Calculated properties

r²SCAN predicts that Na3Cr3GeSe8 in R-3m has an electron effective mass of 0.47 m_e.
HSE predicts that CoAmO3 in C2/m has a calculated least direct gap of 2.57 eV.
r2SCAN+rVV10 predicts that C11H10O4 in P-1 has an electron mass (at 13° from c) of 11 m_e and an electron mass (at 22° from a) of 22 m_e.
HSE gives Mg3ReN4 in Pmn21 a calculated least direct gap of 1.08 eV.
r²SCAN gives La2NiGa12 in P4/nbm an interband ε2 (3 eV) of 25 and an interband ε2 (5 eV) of 6.8.
r2SCAN+rVV10 predicts that KTlHgSe2 in Pccm has a formation energy of -0.56 eV/atom.
r2SCAN+rVV10 predicts that Ca4SnSe5 in C2/m has a bulk over shear modulus of 1.59, a longitudinal sound speed of 4.82 km/s, a transverse sound speed of 2.82 km/s, a mean sound speed of 3.13 km/s, a Debye temperature of 314 K and a minimum lattice thermal conductivity of 0.66 W/(m K).
r²SCAN predicts that SrZn2Al5 in Immm has a volume of 19.1 Å³/atom.
r²SCAN predicts that Hf3TaC4 in R-3m has a mean Bader basin volume (Hf) of 10.9 Å³, a mean Bader basin volume (Ta) of 11.1 Å³ and a mean Bader basin volume (C) of 13.2 Å³.
When Cu3Sn (Cmcm) is measured, the volume is 14.29 Å³/atom (293 K, diffraction). r²SCAN gives Cu3Sn in P63/mmc a volume of 14.1 Å³/atom.
r2SCAN+U predicts that Na2Mn(SO4)2 in C2/c has an electron density of states mass of 0.57 m_e, an effective density of conduction states at 300 K of 1.1e+19 per cm³, a distance to the next conduction band of its spin of 0.36 eV, a hole mass of 9.4 m_e, a hole density of states mass of 12 m_e and an effective density of valence states at 300 K of 1.1e+21 per cm³.
Experiment gives Tl4PbSe3 (P4/ncc) a band gap of 0.34 eV (tetragonal, single crystal, ellipsometry / UV-vis diffuse reflectance). r2SCAN+rVV10 predicts that Tl4PbSe3 in P4/ncc has a calculated band gap of 0.32 eV.
r2SCAN+U predicts that Ba3NiGe2O8 in P-3m1 has an electron mass (in the ab plane) of 4.3 m_e.
r2SCAN+rVV10 predicts that AgTeSe2 in Pmn21 has a field gradient Vzz (Ag) of -8.08 ×10²¹ V/m², a field gradient's asymmetry (Ag) of 0.26, a field gradient Vzz (Te) of -43.6 ×10²¹ V/m² and a field gradient's asymmetry (Te) of 0.74.
r²SCAN predicts that Na2OsO4 in P-62m has an electrons per atom (filled shells, Os 5d) of 5.1, a band centre from the valence band top (filled shells, Os 5d) of -5.11 eV, an electrons per atom (filled shells, O 2p) of 4.9 and a band centre from the valence band top (filled shells, O 2p) of -4.03 eV.
r²SCAN gives Hf5In3 in P4/mmm an absorption of a small sphere in water (400 to 700 nm) of 12 μm²/μm³ and an absorption of a small sphere in water (700 to 1350 nm) of 5.1 μm²/μm³.